* trigonal YScIn₂O₆ [P-3m1]: MACE-MPA-0 (machine-learned potential) G_Hill 54.92 GPa, Hill Young's modulus EH 147.0 GPa, elastic constant C11 229.2 GPa, elastic constant C12 140.0 GPa, elastic constant C13 106.7 GPa, elastic constant C33 206.2 GPa
* rhombohedral SrSc₂HfO₆ [R32]: DFT (PBEsol) hole effective mass mh* harmonically averaged over directions 0.814 mₑ
* rocksalt ScP [Fm-3m]: r²SCAN+SOC electronic density of states at the Fermi level N(EF) 0.107 states/eV per atom
* FeB-type YPt [Pnma], +1.2% uniaxial strain along [001]: DFT (PBEsol) calculated bandgap 0.00 eV
* rhombohedral Al₅N₂PAs₂ [R3m]: PET-OMAD-S (machine-learned potential) (remark: without LO-TO splitting) top zone-centre optical mode 693 1/cm
* SrZrTe6, sheet, +1.2% biaxial strain in its plane: DFT (PBE) electronic density of states near the Fermi level (within about 0.2 eV) 0.437 states/eV per atom, energy relative to the unstrained structure 3.850 meV per atom, average in-plane stress σ2D (+ tensile, − compressive) 1.963 N/m
* tetragonal ZrGeO₄ [P-4m2]: DFT-LDA effective mass of electrons 0.25 mₑ
* WC-type NbN, +2.4% biaxial strain parallel to (10-10): DFT (PBEsol) electronic density of states near the Fermi level (within about 0.2 eV) 0.091 states/eV per atom, mean in-plane normal stress in the tension-positive convention 16.37 GPa
* orthorhombic TiCuAl₂ [Cmmm], cell parameters taken from TiTaAl₂: WC net magnetic moment μ 0.00 μB/atom
* tetragonal Sr₂FeTaO₆ [P4/mmm], ε_[100] = +1%, uniaxial: r2SCAN meta-GGA V/N 12.8 Å³/atom [experiment: unstrained Sr2FeTaO6 (P21/c): volume 12.57 Å³/atom (diffraction)]
* Sn5SiGe6 [P31m], +2% biaxial strain in the (0001) plane: PW91 mean in-plane normal stress in the tension-positive convention 2.169 GPa
* trigonal Rh₃Si₂ [P-3m1], -1% biaxial strain parallel to (0001): WC electronic density of states near the Fermi level (within about 0.2 eV) 0.245 states/eV per atom
* trigonal CsAu₃Se₂ [P-3m1], -1.5% biaxial strain parallel to (10-10): DFT (PBEsol) softest optical mode frequency at q = 0 (negative if unstable) 36.70 1/cm, mean high-frequency relative permittivity 6.949, n_avg (long-wavelength limit, mean over directions) 2.636
* cooperite (PtS): WC V/N 18.5 Å³/atom [experiment: volume 18.36 Å³/atom (diffraction)]
* ZrS₂, 2D sheet, biaxially strained in plane by +0.75%: GFN1-xTB (tight binding) softest optical mode frequency at q = 0 (negative if unstable) 157.8 1/cm
* CrOCl, 2D sheet: DFT-LDA net magnetic moment μ 1.00 μB/atom